Zr6NbZn5 [Immm, orthorhombic] | DFT (r2SCAN) | plasma energy ħω_p: 2.58 eV | r.m.s. Fermi speed: 2.34 ×10⁵ m/s | ρλ: 18.1 ×10⁻¹⁶ Ω m² | minimum plasma energy ħω_p: 2.46 eV | maximum Drude plasma frequency: 2.65 eV | ρ × λ (best axis): 17.1 ×10⁻¹⁶ Ω m²
ThNi2H2 [P6/mmm, hexagonal] | DFT (r2SCAN) | volume per atom: 11.3 Å^3/atom; vs expt.: volume = 10.25 Å³/atom (diffraction)
RbI2 [I4/mmm] | r²SCAN+rVV10 | mn* parallel to the (001) plane: 3.8 m₀ | effective mass of electrons along the crystallographic c axis: 0.32 m₀
AuSn3Se2 [I4/mmm] | r²SCAN+rVV10 | volume-normalized absorption cross section of a small nanosphere in water (400–700 nm): 12 μm²/μm³ | volume-normalized absorption cross section of a small nanosphere in water (700–1350 nm): 4.4 μm²/μm³
YNi4B [P6/mmm, hexagonal] | DFT (r2SCAN) | shear modulus: 83.3 GPa | Young's modulus E: 216 GPa | transverse contraction ratio: 0.29 | ρ_calc: 7.62 g/cm³ | B: 174 GPa | universal anisotropy index (5G_V/GR + KV/KR − 6): 0.05
Ga2Al2Sb2O9 [Pbam, orthorhombic] | hybrid DFT (HSE06) | calculated direct band gap: 4.11 eV | bandgap calculated with spin–orbit coupling (SOC): 3.96 eV | calculated minimum direct band gap with spin-orbit coupling: 4.10 eV
ScGaO3 [C2/c, monoclinic] | DFT (r2SCAN) | single-crystal elastic constant C46: 12.3 GPa
Ca2NiIn3 [Pmm2] | DFT (r2SCAN) | average Bader volume per Ca atom: 14.8 Å^3 | average Bader volume per Ni atom: 23.2 Å^3 | average Bader volume per In atom: 31.5 Å^3